Calculated properties

Compound, Space group, System, Method, Volume [Å^3/atom], measured
cesium lithium chromate, F-43m, biaxially strained by +3% in the (111) plane, r²SCAN+rVV10, 19, -
CuAu-ordered GaInSb2, P-4m2, -, DFT-PBEsol, 31, -
GeNi4Si3, R3, -, RPBE, 12, -
CdS2Sn, P3m1, -, DFT-PBEsol, 28, -
L12 Ni3Ge, Pm-3m, -, DFT-PBE, 11, -
Cd2SeTe, R3m, -, WC, 31, -
Li4O12V3Zn3, F222, -, PBE+U, 10, -
As4In6PSb, R3, -, MACE-MPA-0 (machine-learned potential), 30, -
CSi5Sn2, Cmm2, -, revPBE+D3(BJ), 20, -
InBAs2, P-4m2, +1.5% biaxial strain in the (001) plane, PET-OMAD-S (machine-learned potential), 20, -
cubic CsSrBr3, Pm-3m, -, DFT-PBE, 44, -
layered perovskite Ag2La2O10Ti3, -, at 10 GPa, DFT (LDA), 11, Ag2La2O10Ti3 (I4/mmm) at ambient pressure: volume = 12.43 Å³/atom (diffraction)
Cd3Hg2S2Te3, Cm, biaxially strained by +1.5% in the (001) plane, PET-OMat-S (machine-learned potential), 33, -
diamond (carbon), -, at 2 GPa, SCC-DFTB (tight binding), 6, "C (Fd-3m) at ambient pressure: volume = 5.67 Å³/atom (303 K, diffraction)"
GeO8Si2Sn, Imm2, uniaxial strain ∥ [010]: +1.5%, PET-MAD-S 1.6 (machine-learned potential), 9, -
LiAuSb, F-43m, +3% uniaxial strain along [110], DFT (LDA), 21, -